DFT results

## hexagonal GaP (P6₃/mmc)
rVV10 results
volume: 25.4 Å3/atom
lab value: GaP (F-43m): volume 20.24 Å³/atom (diffraction)